revTPSS run on TaNbTiN3 (P-6m2) finished: mean atomic volume = 10.4 Å3/atom
PBE run on Nb4VC2N3 (P-6m2) finished: electronic density of states near the Fermi level (within about 0.2 eV) = 0.510 states/eV per atom
PBEsol run on hexagonal Co3Au3Sn2 (P-6m2, #187) finished: formation energy per atom = 0.17 eV/atom
PBE run on orthorhombic ordered Sc0.625In0.375N (Pmm2, #25) finished: lowest zone-center optical phonon frequency (negative if imaginary) = 100.1 cm-1
r2SCAN run on Sr2NiMoO6 (I4/m), +1% uniaxial strain along [100] finished: mean atomic volume = 12.2 Å3/atom [measured: unstrained Sr2NiMoO6 (I4/m): volume = 12.16 Å³/atom (diffraction)]
WC run on hexagonal ordered Zr0.5Ti0.5N (P-6m2, #187), P3m1 before relaxation finished: electronic density of states near the Fermi level (within about 0.2 eV) = 0.287 states/eV per atom, relative energy vs. the P-6m2 polymorph = 0.00 meV per atom
HSE06 run on tetragonal LaMnPO (P4/nmm, #129), pressure: 4 GPa finished: calculated electronic band gap = 1.77 eV [measured: LaMnPO (P4/nmm) at ambient pressure: band gap = 1.0 eV (295 K, infrared transmission)]
PBE run on orthorhombic ordered Ga0.25Sc0.75N (Pmm2, #25) finished: mean atomic volume = 13.1 Å3/atom
PBEsol run on monoclinic ordered Hf0.25Ti0.75O2 (P2, #3), (001)-plane biaxial strain: +3%, cell clamped out of plane (remark: doubtful) finished: me* = 2.69 m_e
PBEsol run on hexagonal MnFeSb (P-62m, #189), using the MnFeAs cell parameters finished: magnetization M = 1.35 μB/atom
PW91 run on tetragonal Ni2CuAl3 (P4mm, #99), ε_[001] = +1.6%, uniaxial finished: mean atomic volume = 12.8 Å3/atom
MACE-MPA-0 (machine-learned potential) run on Cd3Hg3S5Se (P3m1) finished: lowest zone-center optical phonon frequency (negative if imaginary) = 16.73 cm-1
PBE run on KMgF3 fluoroperovskite, (110) in-plane biaxial strain of +1% finished: lowest zone-center optical phonon frequency (negative if imaginary) = 133.6 cm-1, mean electronic dielectric constant ε∞ = 2.045, long-wavelength refractive index n∞ averaged over polarisation directions = 1.430 [measured: unstrained KMgF3 (Pm-3m): refractive index = 1.404 (at 632.8 nm); unstrained KMgF3 (cubic perovskite, Pm-3m): electronic permittivity = 2.04]
PBE run on NaCl finished: mean atomic volume = 23.2 Å3/atom [measured: volume = 22.42 Å³/atom (295 K, diffraction)]
HSE06@PBE run on hexagonal Zn2Al2O5 (P63/mmc, #194), (10-10) in-plane biaxial strain of -3% finished: calculated Eg (direct) = 4.203 eV
r2SCAN run on TiSe2O6 (P21/c) finished: calculated Eg (direct) = 2.917 eV
GW (G0W0@LDA) run on tetragonal ordered Hf0.5Zr0.5O2 (P-4m2, #115), ε_[001] = +0.8%, uniaxial finished: calculated electronic band gap = 6.14 eV
MACE-MPA-0 (machine-learned potential) run on monoclinic AgNi5Sn2 (Pm, #6) (remark: without LO-TO splitting) finished: highest Γ-point phonon frequency = 215 cm-1
rev-vdW-DF2 run on AuCl (P42/ncm) finished: single-crystal elastic constant C33 = 19.79 GPa, single-crystal elastic constant C44 = 7.90 GPa, Poisson's ratio νH in the Hill approximation = 0.338
MACE-MPA-0 (machine-learned potential) run on CrTi2HfN4 (Pmmm) finished: mean atomic volume = 9.8 Å3/atom
PBE run on InSe, ultrathin sheet finished: calculated Eg (direct) = 1.522 eV
SevenNet-0 (machine-learned potential) run on orthorhombic MgHf2Zr (Pmm2, #25) finished: lowest zone-center optical phonon frequency (negative if imaginary) = 21.23 cm-1
r2SCAN run on monoclinic TaSb2 (C2/m, #12) finished: mean atomic volume = 22.8 Å3/atom
PBE+D3(BJ) run on trigonal NbWMo2S8 (P3m1, #156), (0001) in-plane biaxial strain of +2.25% (remark: doubtful: the average over energy may be far from the value at the Fermi level itself, and can even change the other way) finished: electronic density of states near the Fermi level (within about 0.4 eV) = 0.193 states/eV per atom